YVO4 [I41/amd], temperature: 300
functional: Boltzmann equation in PET-MAD, on a structure that the potential relaxed and DFT didn't
wave-like tunneling fraction of κL at 300 K from the Boltzmann transport equation with a machine learning potential: 4.65 %
four-phonon scattering rate normalized to the total rate for heat-carrying phonons at 300 K (BTE with MLP force constants): 8.9 %
Λ50 at 300 K (phonon BTE, MLIP): 23.3 nm
MLIP lattice thermal conductivity in the a direction at 300 K from the phonon BTE: 7.46 W m⁻¹ K⁻¹
MLIP-based phonon thermal conductivity in the b direction at 300 K from Boltzmann transport theory: 7.46 W m⁻¹ K⁻¹
c-axis κ_lat at 300 K from Boltzmann transport with a machine-learned force field: 13.28 W m⁻¹ K⁻¹
experiment: thermal conductivity 8.9 W/(m K) (in the basal plane, 295 K, quasi-one-dimensional flash method), thermal conductivity 9.5 W/(m K) (single crystal, along c, undoped, approximate literature average)

AlIn₂Sc₃Cu₆O₁₂ [P3̄1m], temperature: 300, grain: 50
functional: Boltzmann equation in PET-MAD, on a structure that the potential relaxed and DFT didn't
wave-like tunneling fraction of κL at 300 K from the Boltzmann transport equation with a machine learning potential: 4.84 %
four-phonon scattering rate normalized to the total rate for heat-carrying phonons at 300 K (BTE with MLP force constants): 12.4 %
Λ50 at 300 K (phonon BTE, MLIP): 104.9 nm
MLIP lattice thermal conductivity in the a direction at 300 K from the phonon BTE: 14.45 W m⁻¹ K⁻¹
MLIP-based phonon thermal conductivity in the b direction at 300 K from Boltzmann transport theory: 14.45 W m⁻¹ K⁻¹
c-axis κ_lat at 300 K from Boltzmann transport with a machine-learned force field: 12.67 W m⁻¹ K⁻¹

Pd2Pt2TeSe2S [P-1], temperature: 300
functional: Boltzmann equation in PET-MAD, on a structure that the potential relaxed and DFT didn't
wave-like tunneling fraction of κL at 300 K from the Boltzmann transport equation with a machine learning potential: 2.82 %
four-phonon scattering rate normalized to the total rate for heat-carrying phonons at 300 K (BTE with MLP force constants): 8.8 %
Λ50 at 300 K (phonon BTE, MLIP): 113.5 nm
MLIP lattice thermal conductivity in the a direction at 300 K from the phonon BTE: 6.47 W m⁻¹ K⁻¹
MLIP-based phonon thermal conductivity in the b direction at 300 K from Boltzmann transport theory: 6.17 W m⁻¹ K⁻¹
c-axis κ_lat at 300 K from Boltzmann transport with a machine-learned force field: 5.48 W m⁻¹ K⁻¹

Mg2Al3CrO8 [R-3m], temperature: 300
functional: Boltzmann equation in PET-OMat, on a structure that the potential relaxed and DFT didn't
wave-like tunneling fraction of κL at 300 K from the Boltzmann transport equation with a machine learning potential: 2.90 %
four-phonon scattering rate normalized to the total rate for heat-carrying phonons at 300 K (BTE with MLP force constants): 2.7 %
Λ50 at 300 K (phonon BTE, MLIP): 94.3 nm
MLIP lattice thermal conductivity in the a direction at 300 K from the phonon BTE: 28.53 W m⁻¹ K⁻¹
MLIP-based phonon thermal conductivity in the b direction at 300 K from Boltzmann transport theory: 28.53 W m⁻¹ K⁻¹
c-axis κ_lat at 300 K from Boltzmann transport with a machine-learned force field: 40.03 W m⁻¹ K⁻¹

Al₃AgNa₂Te₆ [C2/c], temperature: 300
functional: Boltzmann equation in PET-MAD, on a structure that the potential relaxed and DFT didn't
wave-like tunneling fraction of κL at 300 K from the Boltzmann transport equation with a machine learning potential: 52.22 %
four-phonon scattering rate normalized to the total rate for heat-carrying phonons at 300 K (BTE with MLP force constants): 21.1 %
Λ50 at 300 K (phonon BTE, MLIP): 3.8 nm
MLIP lattice thermal conductivity in the a direction at 300 K from the phonon BTE: 0.41 W m⁻¹ K⁻¹
MLIP-based phonon thermal conductivity in the b direction at 300 K from Boltzmann transport theory: 0.37 W m⁻¹ K⁻¹
c-axis κ_lat at 300 K from Boltzmann transport with a machine-learned force field: 0.23 W m⁻¹ K⁻¹

calcite-type AlBO₃, temperature: 300
functional: Boltzmann equation in PET-MAD, on a structure that the potential relaxed and DFT didn't
wave-like tunneling fraction of κL at 300 K from the Boltzmann transport equation with a machine learning potential: 1.27 %
four-phonon scattering rate normalized to the total rate for heat-carrying phonons at 300 K (BTE with MLP force constants): 3.5 %
Λ50 at 300 K (phonon BTE, MLIP): 36.3 nm
MLIP lattice thermal conductivity in the a direction at 300 K from the phonon BTE: 41.01 W m⁻¹ K⁻¹
MLIP-based phonon thermal conductivity in the b direction at 300 K from Boltzmann transport theory: 41.01 W m⁻¹ K⁻¹
c-axis κ_lat at 300 K from Boltzmann transport with a machine-learned force field: 39.78 W m⁻¹ K⁻¹

Ir₃Pt₂Tl₂KTe₁₀ [C2/m], temperature: 300
functional: Boltzmann equation in PET-MAD, on a structure that the potential relaxed and DFT didn't
wave-like tunneling fraction of κL at 300 K from the Boltzmann transport equation with a machine learning potential: 20.53 %
four-phonon scattering rate normalized to the total rate for heat-carrying phonons at 300 K (BTE with MLP force constants): 15.6 %
Λ50 at 300 K (phonon BTE, MLIP): 6.5 nm
MLIP lattice thermal conductivity in the a direction at 300 K from the phonon BTE: 1.43 W m⁻¹ K⁻¹
MLIP-based phonon thermal conductivity in the b direction at 300 K from Boltzmann transport theory: 1.16 W m⁻¹ K⁻¹
c-axis κ_lat at 300 K from Boltzmann transport with a machine-learned force field: 0.52 W m⁻¹ K⁻¹

PdCuO₂ [Pmmm], temperature: 300
functional: Boltzmann equation in PET-MAD, on a structure that the potential relaxed and DFT didn't
wave-like tunneling fraction of κL at 300 K from the Boltzmann transport equation with a machine learning potential: 0.29 %
four-phonon scattering rate normalized to the total rate for heat-carrying phonons at 300 K (BTE with MLP force constants): 8.0 %
Λ50 at 300 K (phonon BTE, MLIP): 70.8 nm
MLIP lattice thermal conductivity in the a direction at 300 K from the phonon BTE: 31.72 W m⁻¹ K⁻¹
MLIP-based phonon thermal conductivity in the b direction at 300 K from Boltzmann transport theory: 58.35 W m⁻¹ K⁻¹
c-axis κ_lat at 300 K from Boltzmann transport with a machine-learned force field: 34.76 W m⁻¹ K⁻¹

ordered NaIn₀.₅Al₀.₅Sn₂ [P2₁], temperature: 300
functional: Boltzmann equation in PET-MAD, on a structure that the potential relaxed and DFT didn't
wave-like tunneling fraction of κL at 300 K from the Boltzmann transport equation with a machine learning potential: 20.24 %
four-phonon scattering rate normalized to the total rate for heat-carrying phonons at 300 K (BTE with MLP force constants): 15.3 %
Λ50 at 300 K (phonon BTE, MLIP): 19.0 nm
MLIP lattice thermal conductivity in the a direction at 300 K from the phonon BTE: 0.64 W m⁻¹ K⁻¹
MLIP-based phonon thermal conductivity in the b direction at 300 K from Boltzmann transport theory: 0.56 W m⁻¹ K⁻¹
c-axis κ_lat at 300 K from Boltzmann transport with a machine-learned force field: 0.74 W m⁻¹ K⁻¹

Sn₂Cu₃NaO₆ [C2/m], temperature: 300
functional: Boltzmann equation in PET-MAD, on a structure that the potential relaxed and DFT didn't
wave-like tunneling fraction of κL at 300 K from the Boltzmann transport equation with a machine learning potential: 1.64 %
four-phonon scattering rate normalized to the total rate for heat-carrying phonons at 300 K (BTE with MLP force constants): 15.2 %
Λ50 at 300 K (phonon BTE, MLIP): 100.0 nm
MLIP lattice thermal conductivity in the a direction at 300 K from the phonon BTE: 9.35 W m⁻¹ K⁻¹
MLIP-based phonon thermal conductivity in the b direction at 300 K from Boltzmann transport theory: 6.97 W m⁻¹ K⁻¹
c-axis κ_lat at 300 K from Boltzmann transport with a machine-learned force field: 20.65 W m⁻¹ K⁻¹

HfSrAs₂ [R3̄m], temperature: 300, grain: 50
functional: Boltzmann equation in PET-MAD, on a structure that the potential relaxed and DFT didn't
wave-like tunneling fraction of κL at 300 K from the Boltzmann transport equation with a machine learning potential: 1.39 %
four-phonon scattering rate normalized to the total rate for heat-carrying phonons at 300 K (BTE with MLP force constants): 6.8 %
Λ50 at 300 K (phonon BTE, MLIP): 23.5 nm
MLIP lattice thermal conductivity in the a direction at 300 K from the phonon BTE: 5.01 W m⁻¹ K⁻¹
MLIP-based phonon thermal conductivity in the b direction at 300 K from Boltzmann transport theory: 5.01 W m⁻¹ K⁻¹
c-axis κ_lat at 300 K from Boltzmann transport with a machine-learned force field: 4.35 W m⁻¹ K⁻¹

VHfO₃ [R3c], temperature: 300
functional: Boltzmann equation in PET-OMat, on a structure that the potential relaxed and DFT didn't
wave-like tunneling fraction of κL at 300 K from the Boltzmann transport equation with a machine learning potential: 1.00 %
four-phonon scattering rate normalized to the total rate for heat-carrying phonons at 300 K (BTE with MLP force constants): 4.0 %
Λ50 at 300 K (phonon BTE, MLIP): 87.8 nm
MLIP lattice thermal conductivity in the a direction at 300 K from the phonon BTE: 14.19 W m⁻¹ K⁻¹
MLIP-based phonon thermal conductivity in the b direction at 300 K from Boltzmann transport theory: 14.19 W m⁻¹ K⁻¹
c-axis κ_lat at 300 K from Boltzmann transport with a machine-learned force field: 17.08 W m⁻¹ K⁻¹

Cd₂BaSb₂ [Pnma], temperature: 300
functional: Boltzmann equation in PET-MAD, on a structure that the potential relaxed and DFT didn't
wave-like tunneling fraction of κL at 300 K from the Boltzmann transport equation with a machine learning potential: 26.15 %
four-phonon scattering rate normalized to the total rate for heat-carrying phonons at 300 K (BTE with MLP force constants): 13.6 %
Λ50 at 300 K (phonon BTE, MLIP): 6.0 nm
MLIP lattice thermal conductivity in the a direction at 300 K from the phonon BTE: 0.42 W m⁻¹ K⁻¹
MLIP-based phonon thermal conductivity in the b direction at 300 K from Boltzmann transport theory: 0.72 W m⁻¹ K⁻¹
c-axis κ_lat at 300 K from Boltzmann transport with a machine-learned force field: 0.39 W m⁻¹ K⁻¹

BiNi₂Zr₂NaSb₂ [P3m1], temperature: 300
functional: Boltzmann equation in PET-MAD, on a structure that the potential relaxed and DFT didn't
wave-like tunneling fraction of κL at 300 K from the Boltzmann transport equation with a machine learning potential: 3.00 %
four-phonon scattering rate normalized to the total rate for heat-carrying phonons at 300 K (BTE with MLP force constants): 6.0 %
Λ50 at 300 K (phonon BTE, MLIP): 18.6 nm
MLIP lattice thermal conductivity in the a direction at 300 K from the phonon BTE: 3.79 W m⁻¹ K⁻¹
MLIP-based phonon thermal conductivity in the b direction at 300 K from Boltzmann transport theory: 3.79 W m⁻¹ K⁻¹
c-axis κ_lat at 300 K from Boltzmann transport with a machine-learned force field: 0.61 W m⁻¹ K⁻¹

GaSr₇Ba₄Sb₉ [Iba2], temperature: 300
functional: Boltzmann equation in PET-MAD, on a structure that the potential relaxed and DFT didn't
wave-like tunneling fraction of κL at 300 K from the Boltzmann transport equation with a machine learning potential: 57.98 %
four-phonon scattering rate normalized to the total rate for heat-carrying phonons at 300 K (BTE with MLP force constants): 16.8 %
Λ50 at 300 K (phonon BTE, MLIP): 10.1 nm
MLIP lattice thermal conductivity in the a direction at 300 K from the phonon BTE: 0.38 W m⁻¹ K⁻¹
MLIP-based phonon thermal conductivity in the b direction at 300 K from Boltzmann transport theory: 0.32 W m⁻¹ K⁻¹
c-axis κ_lat at 300 K from Boltzmann transport with a machine-learned force field: 0.38 W m⁻¹ K⁻¹

MgNa₂Si [P6₃/mmc], temperature: 300
functional: Boltzmann equation in PET-MAD, on a structure that the potential relaxed and DFT didn't
wave-like tunneling fraction of κL at 300 K from the Boltzmann transport equation with a machine learning potential: 6.22 %
four-phonon scattering rate normalized to the total rate for heat-carrying phonons at 300 K (BTE with MLP force constants): 8.8 %
Λ50 at 300 K (phonon BTE, MLIP): 19.9 nm
MLIP lattice thermal conductivity in the a direction at 300 K from the phonon BTE: 4.21 W m⁻¹ K⁻¹
MLIP-based phonon thermal conductivity in the b direction at 300 K from Boltzmann transport theory: 4.21 W m⁻¹ K⁻¹
c-axis κ_lat at 300 K from Boltzmann transport with a machine-learned force field: 3.14 W m⁻¹ K⁻¹

MgAl2SiAs4 [I-42m], temperature: 300
functional: Boltzmann equation in PET-MAD, on a structure that the potential relaxed and DFT didn't
wave-like tunneling fraction of κL at 300 K from the Boltzmann transport equation with a machine learning potential: 0.22 %
four-phonon scattering rate normalized to the total rate for heat-carrying phonons at 300 K (BTE with MLP force constants): 11.4 %
Λ50 at 300 K (phonon BTE, MLIP): 310.8 nm
MLIP lattice thermal conductivity in the a direction at 300 K from the phonon BTE: 38.40 W m⁻¹ K⁻¹
MLIP-based phonon thermal conductivity in the b direction at 300 K from Boltzmann transport theory: 38.40 W m⁻¹ K⁻¹
c-axis κ_lat at 300 K from Boltzmann transport with a machine-learned force field: 37.50 W m⁻¹ K⁻¹

Bi₃LaGe₃Se₉S₃ [Cc], temperature: 300
functional: Boltzmann equation in PET-MAD, on a structure that the potential relaxed and DFT didn't
wave-like tunneling fraction of κL at 300 K from the Boltzmann transport equation with a machine learning potential: 40.70 %
four-phonon scattering rate normalized to the total rate for heat-carrying phonons at 300 K (BTE with MLP force constants): 8.5 %
Λ50 at 300 K (phonon BTE, MLIP): 23.7 nm
MLIP lattice thermal conductivity in the a direction at 300 K from the phonon BTE: 0.31 W m⁻¹ K⁻¹
MLIP-based phonon thermal conductivity in the b direction at 300 K from Boltzmann transport theory: 0.36 W m⁻¹ K⁻¹
c-axis κ_lat at 300 K from Boltzmann transport with a machine-learned force field: 0.37 W m⁻¹ K⁻¹

Bi₉GaBa₁₁ [Iba2], temperature: 300
functional: Boltzmann equation in PET-MAD, on a structure that the potential relaxed and DFT didn't
wave-like tunneling fraction of κL at 300 K from the Boltzmann transport equation with a machine learning potential: 39.38 %
four-phonon scattering rate normalized to the total rate for heat-carrying phonons at 300 K (BTE with MLP force constants): 5.8 %
Λ50 at 300 K (phonon BTE, MLIP): 19.6 nm
MLIP lattice thermal conductivity in the a direction at 300 K from the phonon BTE: 0.38 W m⁻¹ K⁻¹
MLIP-based phonon thermal conductivity in the b direction at 300 K from Boltzmann transport theory: 0.34 W m⁻¹ K⁻¹
c-axis κ_lat at 300 K from Boltzmann transport with a machine-learned force field: 0.36 W m⁻¹ K⁻¹

ordered La₂Sn₁.₅Ge₀.₅O₇ [R3̄m], temperature: 300
functional: Boltzmann equation in PET-MAD, on a structure that the potential relaxed and DFT didn't
wave-like tunneling fraction of κL at 300 K from the Boltzmann transport equation with a machine learning potential: 11.00 %
four-phonon scattering rate normalized to the total rate for heat-carrying phonons at 300 K (BTE with MLP force constants): 10.0 %
Λ50 at 300 K (phonon BTE, MLIP): 32.2 nm
MLIP lattice thermal conductivity in the a direction at 300 K from the phonon BTE: 3.96 W m⁻¹ K⁻¹
MLIP-based phonon thermal conductivity in the b direction at 300 K from Boltzmann transport theory: 3.96 W m⁻¹ K⁻¹
c-axis κ_lat at 300 K from Boltzmann transport with a machine-learned force field: 5.49 W m⁻¹ K⁻¹

InSb [F4̄3m], temperature: 300
functional: Boltzmann equation in PET-MAD, on a structure that the potential relaxed and DFT didn't
wave-like tunneling fraction of κL at 300 K from the Boltzmann transport equation with a machine learning potential: 1.15 %
four-phonon scattering rate normalized to the total rate for heat-carrying phonons at 300 K (BTE with MLP force constants): 19.7 %
Λ50 at 300 K (phonon BTE, MLIP): 316.8 nm
MLIP lattice thermal conductivity in the a direction at 300 K from the phonon BTE: 16.64 W m⁻¹ K⁻¹
MLIP-based phonon thermal conductivity in the b direction at 300 K from Boltzmann transport theory: 16.64 W m⁻¹ K⁻¹
c-axis κ_lat at 300 K from Boltzmann transport with a machine-learned force field: 16.64 W m⁻¹ K⁻¹
experiment: thermal conductivity 0.17 W/(cm K) (cubic, 300 K), thermal conductivity 17 W/(m K) (273 K)

Mg2HgTe3 [Cmc21], temperature: 300
functional: Boltzmann equation in PET-MAD, on a structure that the potential relaxed and DFT didn't
wave-like tunneling fraction of κL at 300 K from the Boltzmann transport equation with a machine learning potential: 5.26 %
four-phonon scattering rate normalized to the total rate for heat-carrying phonons at 300 K (BTE with MLP force constants): 21.5 %
Λ50 at 300 K (phonon BTE, MLIP): 79.1 nm
MLIP lattice thermal conductivity in the a direction at 300 K from the phonon BTE: 1.11 W m⁻¹ K⁻¹
MLIP-based phonon thermal conductivity in the b direction at 300 K from Boltzmann transport theory: 1.33 W m⁻¹ K⁻¹
c-axis κ_lat at 300 K from Boltzmann transport with a machine-learned force field: 1.72 W m⁻¹ K⁻¹

Cu2HgTiTe4 [P-42m], temperature: 300
functional: Boltzmann equation in PET-MAD, on a structure that the potential relaxed and DFT didn't
wave-like tunneling fraction of κL at 300 K from the Boltzmann transport equation with a machine learning potential: 3.87 %
four-phonon scattering rate normalized to the total rate for heat-carrying phonons at 300 K (BTE with MLP force constants): 28.5 %
Λ50 at 300 K (phonon BTE, MLIP): 45.3 nm
MLIP lattice thermal conductivity in the a direction at 300 K from the phonon BTE: 1.40 W m⁻¹ K⁻¹
MLIP-based phonon thermal conductivity in the b direction at 300 K from Boltzmann transport theory: 1.40 W m⁻¹ K⁻¹
c-axis κ_lat at 300 K from Boltzmann transport with a machine-learned force field: 1.05 W m⁻¹ K⁻¹

MgGeTeO₆ [P321], temperature: 300
functional: Boltzmann equation in PET-MAD, on a structure that the potential relaxed and DFT didn't
wave-like tunneling fraction of κL at 300 K from the Boltzmann transport equation with a machine learning potential: 4.82 %
four-phonon scattering rate normalized to the total rate for heat-carrying phonons at 300 K (BTE with MLP force constants): 1.6 %
Λ50 at 300 K (phonon BTE, MLIP): 76.3 nm
MLIP lattice thermal conductivity in the a direction at 300 K from the phonon BTE: 11.57 W m⁻¹ K⁻¹
MLIP-based phonon thermal conductivity in the b direction at 300 K from Boltzmann transport theory: 11.57 W m⁻¹ K⁻¹
c-axis κ_lat at 300 K from Boltzmann transport with a machine-learned force field: 14.46 W m⁻¹ K⁻¹

InScCa₂S₄ [Cmmm], temperature: 300
functional: Boltzmann equation in PET-MAD, on a structure that the potential relaxed and DFT didn't
wave-like tunneling fraction of κL at 300 K from the Boltzmann transport equation with a machine learning potential: 10.20 %
four-phonon scattering rate normalized to the total rate for heat-carrying phonons at 300 K (BTE with MLP force constants): 14.1 %
Λ50 at 300 K (phonon BTE, MLIP): 6.0 nm
MLIP lattice thermal conductivity in the a direction at 300 K from the phonon BTE: 3.04 W m⁻¹ K⁻¹
MLIP-based phonon thermal conductivity in the b direction at 300 K from Boltzmann transport theory: 3.00 W m⁻¹ K⁻¹
c-axis κ_lat at 300 K from Boltzmann transport with a machine-learned force field: 4.25 W m⁻¹ K⁻¹

ZrGa₂ZnN₄ [I4̄2m], temperature: 300
functional: Boltzmann equation in PET-MAD, on a structure that the potential relaxed and DFT didn't
wave-like tunneling fraction of κL at 300 K from the Boltzmann transport equation with a machine learning potential: 0.35 %
four-phonon scattering rate normalized to the total rate for heat-carrying phonons at 300 K (BTE with MLP force constants): 3.8 %
Λ50 at 300 K (phonon BTE, MLIP): 143.2 nm
MLIP lattice thermal conductivity in the a direction at 300 K from the phonon BTE: 62.43 W m⁻¹ K⁻¹
MLIP-based phonon thermal conductivity in the b direction at 300 K from Boltzmann transport theory: 62.43 W m⁻¹ K⁻¹
c-axis κ_lat at 300 K from Boltzmann transport with a machine-learned force field: 58.63 W m⁻¹ K⁻¹

Pt₃ZnO₇ [Pmn2₁], temperature: 300
functional: Boltzmann equation in PET-MAD, on a structure that the potential relaxed and DFT didn't
wave-like tunneling fraction of κL at 300 K from the Boltzmann transport equation with a machine learning potential: 1.00 %
four-phonon scattering rate normalized to the total rate for heat-carrying phonons at 300 K (BTE with MLP force constants): 8.0 %
Λ50 at 300 K (phonon BTE, MLIP): 66.1 nm
MLIP lattice thermal conductivity in the a direction at 300 K from the phonon BTE: 49.76 W m⁻¹ K⁻¹
MLIP-based phonon thermal conductivity in the b direction at 300 K from Boltzmann transport theory: 11.20 W m⁻¹ K⁻¹
c-axis κ_lat at 300 K from Boltzmann transport with a machine-learned force field: 10.09 W m⁻¹ K⁻¹

Zn2GeP2Se [I-4m2], temperature: 300
functional: Boltzmann equation in PET-MAD, on a structure that the potential relaxed and DFT didn't
wave-like tunneling fraction of κL at 300 K from the Boltzmann transport equation with a machine learning potential: 0.33 %
four-phonon scattering rate normalized to the total rate for heat-carrying phonons at 300 K (BTE with MLP force constants): 13.2 %
Λ50 at 300 K (phonon BTE, MLIP): 253.7 nm
MLIP lattice thermal conductivity in the a direction at 300 K from the phonon BTE: 26.36 W m⁻¹ K⁻¹
MLIP-based phonon thermal conductivity in the b direction at 300 K from Boltzmann transport theory: 26.36 W m⁻¹ K⁻¹
c-axis κ_lat at 300 K from Boltzmann transport with a machine-learned force field: 16.37 W m⁻¹ K⁻¹

InAgTeSe [I2₁2₁2₁], temperature: 300
functional: Boltzmann equation in PET-MAD, on a structure that the potential relaxed and DFT didn't
wave-like tunneling fraction of κL at 300 K from the Boltzmann transport equation with a machine learning potential: 10.13 %
four-phonon scattering rate normalized to the total rate for heat-carrying phonons at 300 K (BTE with MLP force constants): 29.4 %
Λ50 at 300 K (phonon BTE, MLIP): 31.3 nm
MLIP lattice thermal conductivity in the a direction at 300 K from the phonon BTE: 1.01 W m⁻¹ K⁻¹
MLIP-based phonon thermal conductivity in the b direction at 300 K from Boltzmann transport theory: 0.92 W m⁻¹ K⁻¹
c-axis κ_lat at 300 K from Boltzmann transport with a machine-learned force field: 0.95 W m⁻¹ K⁻¹

VBa₃CsAs₄ [P4̄3n], temperature: 300
functional: Boltzmann equation in PET-MAD, on a structure that the potential relaxed and DFT didn't
wave-like tunneling fraction of κL at 300 K from the Boltzmann transport equation with a machine learning potential: 31.36 %
four-phonon scattering rate normalized to the total rate for heat-carrying phonons at 300 K (BTE with MLP force constants): 7.4 %
Λ50 at 300 K (phonon BTE, MLIP): 38.9 nm
MLIP lattice thermal conductivity in the a direction at 300 K from the phonon BTE: 0.67 W m⁻¹ K⁻¹
MLIP-based phonon thermal conductivity in the b direction at 300 K from Boltzmann transport theory: 0.67 W m⁻¹ K⁻¹
c-axis κ_lat at 300 K from Boltzmann transport with a machine-learned force field: 0.67 W m⁻¹ K⁻¹

AuZnCuSiTe₄ [I4̄], temperature: 300
functional: Boltzmann equation in PET-MAD, on a structure that the potential relaxed and DFT didn't
wave-like tunneling fraction of κL at 300 K from the Boltzmann transport equation with a machine learning potential: 10.62 %
four-phonon scattering rate normalized to the total rate for heat-carrying phonons at 300 K (BTE with MLP force constants): 22.0 %
Λ50 at 300 K (phonon BTE, MLIP): 13.4 nm
MLIP lattice thermal conductivity in the a direction at 300 K from the phonon BTE: 1.10 W m⁻¹ K⁻¹
MLIP-based phonon thermal conductivity in the b direction at 300 K from Boltzmann transport theory: 1.10 W m⁻¹ K⁻¹
c-axis κ_lat at 300 K from Boltzmann transport with a machine-learned force field: 0.81 W m⁻¹ K⁻¹

Bi₂InNi₂CoZrHf₂ [Cm], temperature: 300
functional: Boltzmann equation in PET-MAD, on a structure that the potential relaxed and DFT didn't
wave-like tunneling fraction of κL at 300 K from the Boltzmann transport equation with a machine learning potential: 1.43 %
four-phonon scattering rate normalized to the total rate for heat-carrying phonons at 300 K (BTE with MLP force constants): 3.8 %
Λ50 at 300 K (phonon BTE, MLIP): 45.6 nm
MLIP lattice thermal conductivity in the a direction at 300 K from the phonon BTE: 8.18 W m⁻¹ K⁻¹
MLIP-based phonon thermal conductivity in the b direction at 300 K from Boltzmann transport theory: 8.46 W m⁻¹ K⁻¹
c-axis κ_lat at 300 K from Boltzmann transport with a machine-learned force field: 9.77 W m⁻¹ K⁻¹